Within r2SCAN meta-GGA, a neutral Si vacancy in YPd2Si (space group P63/mmc) (32-atom cell) is found to have a mean radial shift ⟨Δr⟩ of the defect's first neighbours (negative if inward) of 0.053 Å and a max. displacement of host atoms of 0.103 Å.

Within r2SCAN meta-GGA, a neutral copper-on-silver antisite (Cu_Ag) (4-fold site) in La-Ag-Cu-Al compound La2Ag3CuAl4 (space group P-4m2) (40 atoms per supercell, pure elements as reference) is found to have a formation energy of -0.13 eV.

An atomically thin sheet of NaTaOCl4 (space group C2/m) (2-layer slab) was studied in DFT-LDA (remark: doubtful: the cells may differ in a second way, such as a distortion that only some of them made, so their differences needn't come from the stated change), where its conduction band minimum below the vacuum level equals 5.03 eV.

Within DFT-LDA, La substituting for Np in NpH3 (space group P-3m1) (1 in 12) (remark: doubtful: it includes the strain energy of another functional's geometry) is found to have a substitution energy of -1.73 eV.

the Zr-Co-Ni-Al compound Zr3CoNi2Al3 (space group P-62m) was studied in HSE12, where its computed E_gap equals 0.00 eV.

Within HSE12s, the (010) surface of HfNb2Sn (space group P21/m) (5.4 Å film) is found to have a mean density of states in a window of roughly ±0.2 eV centred on EF of 0.892 states/eV per atom.

MgSnO2 (magnesium tin oxide) (space group Pmm2) was studied in SCAN+rVV10, where its E_form equals -2.00 eV atom⁻¹.

Within HSE06 hybrid DFT, Ni10PbSiAs2 (space group I4/mmm) is found to have a computed E_gap of 0.00 eV.

YRu4As2P10 (space group P1) was studied in r2SCAN meta-GGA, where its mean density of states in a window of roughly ±0.4 eV centred on EF equals 0.209 states/eV per atom and its mixing energy relative to YRu4P12 and YRu4As12 in the Im-3 structure equals 15.02 meV per atom.

Na3GaH6 (sodium gallium hydride) (space group Fm-3m) was studied in SG4, where its signed birefringence (nε − nω) equals 0.000.

Within r2SCAN+D3(BJ), niobium substituting for scandium (Nb_Sc) (site 1 of 2) in Sc2S3 (scandium sulfide) (space group Fddd) (substituted fraction x = 1/16) is found to have a net spin magnetisation per cell of 2 Bohr magnetons and a maximum spin magnetic moment on a single atom of 1.070 Bohr magnetons.

Within RS-DDH, Cd substituting for Sn in alpha-PbO2-type SnO2 (space group Pbcn) (1 in 8) is found to have a computed widest DOS gap near the Fermi level EF of 1.606 eV, a computed HOMO-LUMO energy gap ΔEHL of 1.582 eV, a net spin magnetisation per cell of 2 Bohr magnetons and a maximum spin magnetic moment on a single atom of 0.352 Bohr magnetons. In experiments on SnO2 (Pbcn), the band gap is 3.74 eV (film, optical transmission).

Bi substituting for Se (site 2 of 2) in MoSeTe (space group Imm2) (1 in 8) was studied in rVV10 (remark: doubtful: the moment doesn't fit the electron count, so bands are partly filled on this k-mesh), where its net spin magnetisation per cell equals 0.766 Bohr magnetons and its maximum spin magnetic moment on a single atom equals 0.128 Bohr magnetons.

Within r2SCAN meta-GGA, In4GaAs2Sb3 (space group I-4m2) is found to have a V/N of 31.2 A^3/atom.

The (111) surface of K2Po (space group Fm-3m) (9.6 Å film) was studied in WC (remark: doubtful: it includes the strain energy of another functional's geometry), where its γ_surf equals 0.13 J/m².

Within HSE06 hybrid DFT, the (010) facet of La2Fe2Al2C (lanthanum iron aluminum carbide) (space group C2/m) (t_film = 4.2 Å) is found to have a computed E_gap of 0.00 eV.

Within DFT-LDA, iron substituting for chromium (Fe_Cr) in Cr-Cu compound CrCu7 (space group Fm-3m) (substituted fraction x = 1/4) is found to have a mean density of states in a window of roughly ±0.4 eV centred on EF of 0.506 states/eV per atom, a spin polarization P close to the Fermi level of -23.28 %, a net spin magnetisation per cell of 13.97 Bohr magnetons and a maximum spin magnetic moment on a single atom of 3.193 Bohr magnetons.

Zr3Pd4Sb4 (zirconium palladium antimonide) (space group I-42m) was studied in M06-SX, where its computed E_gap equals 0.90 eV.

the Mn-Fe-Co-Ni compound MnFe5Co2Ni2 (space group P4mm) was studied in r2SCAN-L (remark: doubtful: it includes the strain energy of another functional's geometry), where its E_form equals 0.07 eV atom⁻¹.

HgZn7S7Te (space group Pm) was studied in r2SCAN+D3(BJ), where its computed widest DOS gap near the Fermi level EF equals 0.958 eV and its computed HOMO-LUMO energy gap ΔEHL equals 0.958 eV.

The (110) surface of TiTa2 (space group I4/mmm) (9.3 Å film) was studied in r2SCAN meta-GGA, where its average nearest-neighbour interatomic distance equals 2.718 Å, its film thickness (nucleus to nucleus) equals 6.847 Å and its shortest interatomic contact equals 2.695 Å.

Within MS1, a neutral titanium-on-rhodium antisite (Ti_Rh) in Ti2Fe2IrRhAl2 (space group P-4m2) (supercell of 32 atoms) is found to have a net spin magnetisation per cell of 1 Bohr magnetons and a maximum spin magnetic moment on a single atom of 0.695 Bohr magnetons.

The (001) facet of Cr-Mn compound Cr3Mn4 (space group I4/mmm) (t_film = 9.7 Å) was studied in HSEsol, where its electron work function equals 4.32 eV.

Within r2SCAN meta-GGA, lead substituting for gallium (Pb_Ga) (site 1 of 2) in In3Ga2AlN6 (indium gallium aluminum nitride) (space group R3) (substituted fraction x = 1/4) is found to have an a-axis lattice constant of 5.899 Å, a lattice constant c of 16.54 Å, an average distance from the impurity site to the 4 nearest atoms of 2.345 Å and a volume change per atom of 4.376 %.

Within HSE06 hybrid DFT, niobium substituting for vanadium (Nb_V) in Ti2V2GeSi (space group P4mm) (substituted fraction x = 1/8) is found to have a substitution energy of 0.43 eV.

The (10-10) surface of Zr3Rh2NiGa3 (space group P-62m) (6.2 Å film) was studied in DFT (PBEsol), where its mean density of states in a window of roughly ±0.2 eV centred on EF equals 0.972 states/eV per atom.

Within HSE06 hybrid DFT, neutral argon at an interstitial site (Ar_i) in CaAlAsO (space group P63mc) (supercell of 32 atoms) is found to have a computed widest DOS gap near the Fermi level EF of 2.687 eV and a computed HOMO-LUMO energy gap ΔEHL of 2.687 eV.

HfSn3S5Se3 (space group Pm) was studied in r2SCAN+D3(BJ) (remark: doubtful), where its directionally averaged hole effective mass (harmonic mean) equals 0.444 m_0.

Within HSE06 hybrid DFT, a neutral Lu-on-Sr antisite (site 1 of 3) in Sr3Lu4O9 (space group R3) (32-atom cell) is found to have a computed widest DOS gap near the Fermi level EF of 4.337 eV and a computed HOMO-LUMO energy gap ΔEHL of 0.000 eV.

The (11-20) facet of Mg2BiN (magnesium bismuth nitride) (space group R-3m) (t_film = 9.9 Å) was studied in DFT (PBEsol), where its γ_surf equals 1.16 J/m².

Aluminum substituting for indium (Al_In) (site 5 of 5) in In5Ga3TeSe7 (space group P3m1) (substituted fraction x = 1/15) was studied in r2SCAN+D3(BJ), where its a-axis lattice constant equals 3.941 Å, its lattice constant c equals 33.54 Å, its average distance from the impurity site to the 4 nearest atoms equals 2.490 Å and its volume change per atom equals -0.718 %.

Hf2Nb3TiC6 (hafnium niobium titanium carbide) (space group C2/m) was studied in r2SCAN+SOC, where its mean density of states in a window of roughly ±0.4 eV centred on EF equals 0.295 states/eV per atom.